First-principles data

compound & space group & case & functional & result & expt. \\
\hline
C12A7 (Ca$_{12}$Al$_{14}$O$_{33}$) & I$\bar{4}$, No. 82 & - & DFT-PBE & formation energy from the elements -3.03 eV per atom & Ca12Al14O33 (I-43d): formation enthalpy -4617 kcal/mol (298 K) \\
galena (PbS) & Fm-3m & - & PET-MAD (a learned potential that was trained on r2SCAN), at its own relaxed structure and not DFT's & average volume per atom 26.8 Å³ per atom & volume 25.91 Å³/atom (150 K, diffraction) \\
PtSe2 & P-3m1 & - & HSE06+D3 & average volume per atom 19.1 Å³ per atom & volume 20.18 Å³/atom (diffraction) \\
thallium bismuth sulfide (TlBiS$_{2}$) & R$\bar{3}$m, No. 166 & - & vdW-DF3-opt2 & average volume per atom 26.9 Å³ per atom & volume 26.59 Å³/atom (295 K, diffraction) \\
L12 CrPt$_{3}$ & - & - & vdW-DF2 & a-axis lattice constant 4.055 Å & a = 3.873 Å (diffraction) \\
γ-silicon nitride & - & - & revTPSS & computed bandgap energy 3.38 eV & band gap 5.05 eV \\
MnGa$_{4}$ & Im$\bar{3}$m, No. 229 & - & vdW-DF3-opt2 & average volume per atom 17.3 Å³ per atom & - \\
D022 VAl3 & I4/mmm & - & PBE+D3 & formation energy from the elements -0.29 eV per atom & formation enthalpy -0.288 eV per atom (at 298 K, by calorimetry) \\
Ni$_{2}$Mo$_{3}$O$_{8}$ & P6$_{3}$mc, No. 186 & - & DFT-r2SCAN & computed bandgap energy 1.30 eV & band gap 1.7 eV (polar hexagonal A2Mo3O8 (kamiokite type), single crystal, optical transmittance) \\
rhombohedral bismuth triiodide & - & geometry from r2SCAN plus rVV10 nonlocal correlation & r2SCAN+rVV10 with independent particles and HSE06's gap, where absorption reaches 1 per μm & computed optical gap E$_{opt}$ 3.11 eV & band gap 1.73 eV (hexagonal, 298 K) \\
FeB-type hafnium monosilicide & - & - & OFR2 & formation energy from the elements -0.80 eV per atom & formation enthalpy -142 kJ/mol (298 K) \\
La$_{3}$Si$_{2}$ & P4/mbm, No. 127 & - & DFT-PBE & magnetization M 0.00 μB per atom & - \\
scandium aluminate perovskite & Pnma, No. 62 & - & DFT-PBE & K$_{0}$ 205 GPa & bulk modulus 218 GPa (isothermal equation of state from diffraction to 5.2 GPa) \\
chromium(III) fluoride (CrF$_{3}$) & R$\bar{3}$c, No. 167 & - & vdW-DF2 & average volume per atom 12.5 Å³ per atom & - \\
alpha-SrSiO3 & C2/c & - & r2SCANh & average volume per atom 14.8 Å³ per atom & volume 14.92 Å³/atom (293 K, diffraction) \\
Cu3SbSe4 & I-42m & - & vdW-DF3-opt2 & average volume per atom 22.9 Å³ per atom & volume 22.59 Å³/atom (diffraction) \\